With r2SCAN+SOC, we obtain for rhombohedral Al7P3Bi2Sb2 in #160 (remark: doubtful: it includes the strain energy of another functional's geometry) an energy of formation of -0.28 eV/atom.
With HSE06+D3, we obtain for monoclinic ordered AlSCl0.5Br0.5 in #8 (ε_biax = +2.4% in the (010) plane) a lattice constant a of 14.47 Å, a lattice constant b of 3.663 Å, a lattice constant c of 6.898 Å, a density of 2.319 g/cm³, a mean distance to the nearest neighbour of 2.206 Å and a shortest distance from Br to its first shell of neighbours of 2.241 Å.
With PBEsol0, we obtain for cubic NaPN2 in #227 a theoretical band gap of 2.22 eV.
Calculations on monoclinic ordered Sn0.25Ge0.125Si0.625 in #6 with HISS yield a theoretical smallest direct gap of 0.688 eV and a hole mass (harmonic mean over directions) of 0.168 m_e.
With MACE-MPA-0 (machine-learned potential), we obtain for tetragonal Fe-Be compound FeBe3 in #123 (uniaxially strained by +1.6% along [110]) (remark: not the ground state) a volume of 8.2 Å³/atom.
Calculations on tetragonal Cu2LaB2C in #139 with MS-PBEl yield an energy of formation of -0.22 eV/atom.
Calculations on orthorhombic TaNb2As5 (tantalum niobium arsenide) in #36 with PBEsol yield a volume of 18.5 Å³/atom.
With HSE06, we obtain for tetragonal RbMg4Sb3 (rubidium magnesium antimonide) in #123 (at 2 GPa) a theoretical smallest direct gap of 1.405 eV.
Calculations on hexagonal AuTi4AsC2 in #187 with r2SCAN+rVV10 yield a theoretical band gap of 0.00 eV.
With HSE06, we obtain for monoclinic CaScCuTe3 (calcium scandium copper telluride) in #11 (remark: doubtful: it includes the strain energy of another functional's geometry) an energy of formation of -1.27 eV/atom.
With PET-OMat-S+D3(BJ) (machine-learned potential), we obtain for K2ThI6 in P-31m a shear modulus (Hill average) of 3.26 GPa, a Young's modulus (Hill average) of 8.59 GPa, an elastic constant C11 of 14.55 GPa, an elastic constant C12 of 5.93 GPa, an elastic constant C13 of 3.98 GPa and an elastic constant C33 of 13.49 GPa.
Calculations on orthorhombic Tl2Na2TiTe4 (thallium sodium titanium telluride) in #21 with HSE06 yield a density of 4.327 g/cm³, a mean distance to the nearest neighbour of 2.878 Å, a lattice constant a of 7.078 Å, a lattice constant b of 14.62 Å, a lattice constant c of 7.513 Å and a mean distance from the Tl site to its 14 nearest neighbours of 4.144 Å.
Calculations on trigonal MoVSi4C6 in #156 with HISS yield a theoretical band gap of 0.00 eV.
With PBEsol, we obtain for tetragonal Sc-Hf-Ag compound Sc2HfAg in #123 a lowest optical phonon at the zone centre (negative if imaginary) of 89.58 cm⁻¹, a resistivity from phonons at 300 K (in the basal plane) of 27.87 μΩ cm, a resistivity from phonons at 300 K (along c) of 38.92 μΩ cm, an electron-phonon coupling constant λ of 0.435 and an electrons' mean free path at 300 K of 4.342 nm.
With LDA (VWN), we obtain for monoclinic ordered NbW0.5Mo0.5 in #12 a density of states within about 0.2 eV of the Fermi level of 0.645 states/eV per atom and a mean Fermi velocity of 7.043 10⁵ m/s.
With PBEsol, we obtain for rhombohedral Ge3C in #166 (ε_biax = +1.6% in the (0001) plane) a density of states within about 0.2 eV of the Fermi level of 0.087 states/eV per atom, an energy relative to the unstrained cell of 5.315 meV/atom and a mean in-plane stress, positive in tension of 3.091 GPa.
Calculations on tetragonal ordered LiMg0.5Zn0.5As in #115 with HSE06 yield a theoretical smallest direct gap of 1.812 eV.
Calculations on cubic Ba2IrPdO6 (barium iridium palladium oxide) in #225 (constrained to the Ba2IrNiO6 lattice) with HSE06 yield a net moment of 0.50 μB/atom.
With r²SCAN, we obtain for orthorhombic YNi4Ge (yttrium nickel germanide) in #65 (remark: without LO-TO splitting) a top optical phonon of 312 cm-1.
With r²SCAN, we obtain for monoclinic Sr2SnO4 (strontium tin oxide) in #11 (at 4 GPa) (remark: without LO-TO splitting) a top optical phonon of 732 cm-1.
With HSE06+D3(BJ), we obtain for monoclinic Al2Se2S in #8 a theoretical band gap of 1.94 eV.
Calculations on tetragonal Cr-Ni compound CrNi in #123 with PET-OMat-S (machine-learned potential) yield a volume of 11.0 Å³/atom.
With optB88-vdW, we obtain for trigonal SrYZn2Si2 (strontium yttrium zinc silicide) in #164 a density of states within about 0.2 eV of the Fermi level of 0.459 states/eV per atom.
Calculations on hexagonal Cd2MnSe3 (cadmium manganese selenide) in #186 (constrained to the Cd2MnS3 lattice) with LDA yield a net moment of 0.81 μB/atom.
With r2SCAN+rVV10, we obtain for NaVOBr3Cl in P1 an energy of formation of -1.65 eV/atom.
With r²SCAN, we obtain for tetragonal Sc2S (scandium sulfide) in #129 (ε_biax = +0.75% in the (100) plane) (remark: without LO-TO splitting) a top optical phonon of 343 cm-1.
Calculations on rhombohedral ordered Cd0.75Zn0.25Se0.25Te0.75 in #160 (ε_biax = -1.5% in the (10-10) plane) with HSE06 yield a lattice constant c of 43.45 Å, a density of 5.684 g/cm³, a mean distance to the nearest neighbour of 2.682 Å, a shortest distance from Cd to its first shell of neighbours of 2.695 Å, a longest distance from Cd to its first shell of neighbours of 2.814 Å and a strain normal to the (10-10) plane of 1.423 %.
Calculations on tetragonal Hf-Pt-Ni compound HfPtNi2 in #123 (constrained to the HfPtPd2 lattice) with BEEF-vdW yield a density of states within about 0.2 eV of the Fermi level of 0.493 states/eV per atom, a mean Fermi velocity of 2.047 10⁵ m/s and a largest spin moment on one atom of 0.000 μB.
With GW (G₀W₀@PBEsol), we obtain for monoclinic H2CdO2 (ε_biax = +1% in the (001) plane) a theoretical band gap of 3.33 eV. Experiment gives H2CdO2 (P-3m1) a band gap of 4.45 eV (nanostructure, 40 nm, optical absorption).
With r²SCAN, we obtain for monoclinic W-Pt-Ni compound WPt2Ni2 in #12 a volume of 13.4 Å³/atom.
Calculations on orthorhombic Zr-Nb-Pd-Zn compound ZrNb2Pd3Zn6 in #44 with r²SCAN yield a volume of 15.4 Å³/atom.
With WC, we obtain for hexagonal ScMoC2 (scandium molybdenum carbide) in #194 a density of states within about 0.2 eV of the Fermi level of 0.640 states/eV per atom.